## trigonal Ru2Nb4CN (P-3m1)
PBEsol results
bulk modulus: 262 GPa

## tetragonal Pb2TeSe (P4/mmm)
GFN1-xTB (tight binding) results
bulk modulus: 97 GPa

## NaCl-type potassium hydride
PBEsol results
bulk modulus: 15 GPa
experiment: bulk modulus = 15.6 GPa (powder, high-pressure X-ray diffraction)

## LiRhAl2 (Fm-3m)
PET-OMAD-S (machine-learned potential) results
bulk modulus: 116 GPa

## tetragonal BeCd2Se3 (I-4m2)
LDA results
bulk modulus: 65 GPa

## ZrTiGe (R3m)
PBEsol results
bulk modulus: 104 GPa

## tetragonal MoTa3 (P4/mmm)
EAM (force field) results
bulk modulus: 204 GPa

## tetragonal BeLiP (P4/nmm)
PBEsol results
bulk modulus: 65 GPa

## wurtzite AlN (P63mc)
LDA results
bulk modulus: 212 GPa
experiment: bulk modulus = 210 GPa (wurtzite, 300 K, adiabatic, derived from single-crystal stiffnesses)

## tetragonal hafnium germanate (I4_1md)
PBEsol results
bulk modulus: 218 GPa
experiment: HfGeO4 (I41/a): bulk modulus = 242 GPa

## ScSe (P63/mmc)
PET-OMAD-S (machine-learned potential) results
bulk modulus: 82 GPa

## α-lithium oxide
PBEsol results
bulk modulus: 84 GPa
experiment: bulk modulus = 90 GPa (anti-fluorite)